Computed values

Task: estimate the rVV10 result for Sn2Pb2STe2Se (Pm) (remark: without LO-TO splitting).
Answer: top zone-centre optical mode 237 cm^-1

Task: estimate the PBEsol result for Hf2Zr3VN6 (P-62m) (remark: without LO-TO splitting).
Answer: top zone-centre optical mode 672 cm^-1

Task: estimate the SevenNet-0 (machine-learned potential) result for In4Al3NP6 (R3m) (remark: without LO-TO splitting).
Answer: top zone-centre optical mode 486 cm^-1

Q: What does PBEsol give for In7N3Sb4 (R3) (remark: without LO-TO splitting)?
A: The top zone-centre optical mode is 478 cm^-1.

Q: What does PBEsol give for ZrMoSn2S8 (C2/m) (remark: without LO-TO splitting)?
A: The top zone-centre optical mode is 336 cm^-1.

Task: estimate the r²SCAN+D4 result for Ga2Al2PAs3 (Fmm2) (-0.75% (001) biaxial strain) (remark: without LO-TO splitting).
Answer: top zone-centre optical mode 426 cm^-1

Q: What does PET-OMAD-S (machine-learned potential) give for AgBiSBr2 (Cmcm) (remark: without LO-TO splitting)?
A: The top zone-centre optical mode is 277 cm^-1.

Task: estimate the PBEsol result for NiAgZn5 (P4/mmm) (remark: without LO-TO splitting).
Answer: top zone-centre optical mode 259 cm^-1

Task: estimate the optB88-vdW result for ZrCr2Mn (F-43m) (remark: without LO-TO splitting).
Answer: top zone-centre optical mode 262 cm^-1

Q: What does HSE06 give for YC (R-3m) (on the lattice of YB) (remark: without LO-TO splitting)?
A: The top zone-centre optical mode is 501 cm^-1.

Task: estimate the PBEsol result for wurtzite InN (P63mc) (+3% shear strain between [1-100] and [0001]) (remark: without LO-TO splitting).
Answer: top zone-centre optical mode 559 cm^-1
As measured, InN (F-43m) has a highest zone-centre phonon of 457 cm⁻¹ (film, Raman scattering).

Task: estimate the PBEsol result for rock-salt caesium fluoride (Fm-3m) (remark: without LO-TO splitting).
Answer: top zone-centre optical mode 118 cm^-1
As measured, CsF (Fm-3m) has a highest zone-centre phonon of 127 cm⁻¹ (film, far-infrared transmission).

Q: What does PBEsol give for Ag2HgSiTe4 (I-42m) (remark: without LO-TO splitting)?
A: The top zone-centre optical mode is 339 cm^-1.

Q: What does PBEsol give for Na2LaO6I (R-3) (remark: without LO-TO splitting)?
A: The top zone-centre optical mode is 730 cm^-1.

Q: What does r2SCAN give for Mg6SO3Se2 (P1) (at 6 GPa) (remark: without LO-TO splitting)?
A: The top zone-centre optical mode is 637 cm^-1.

Q: What does r2SCAN give for InGa5Sb6 (R3) (remark: without LO-TO splitting)?
A: The top zone-centre optical mode is 221 cm^-1.

Task: estimate the HSE06 result for 2H-Si0.5Ge0.5 (at 4 GPa) (remark: without LO-TO splitting).
Answer: top zone-centre optical mode 437 cm^-1
Measurements on Si0.5Ge0.5 (diamond-type random alloy, Fd-3m) find a highest zone-centre phonon of 490 cm⁻¹ (film, 300 K, Raman scattering).

Q: What does EAM (force field) give for Pd4Cu3 (R3) (remark: without LO-TO splitting)?
A: The top zone-centre optical mode is 213 cm^-1.

Task: estimate the MACE-MPA-0 (machine-learned potential) result for CoMn3B2 (Fmm2) (remark: without LO-TO splitting).
Answer: top zone-centre optical mode 468 cm^-1

Task: estimate the PBEsol result for LaZn2GaGe (Imm2) (remark: without LO-TO splitting).
Answer: top zone-centre optical mode 239 cm^-1

Task: estimate the PET-OMAD-S (machine-learned potential) result for SrAgAs (P63/mmc) (remark: without LO-TO splitting).
Answer: top zone-centre optical mode 185 cm^-1

Q: What does rVV10 give for TaPt2S3Se3 (P3m1) (remark: without LO-TO splitting)?
A: The top zone-centre optical mode is 312 cm^-1.

Q: What does PBEsol give for B2 CoGa (Pm-3m) (remark: without LO-TO splitting)?
A: The top zone-centre optical mode is 245 cm^-1.

Q: What does rVV10 give for ZrSn3S7Se (P3m1) (shear strain of +2.25% between the [11-20] and [1-100] directions) (remark: without LO-TO splitting)?
A: The top zone-centre optical mode is 328 cm^-1.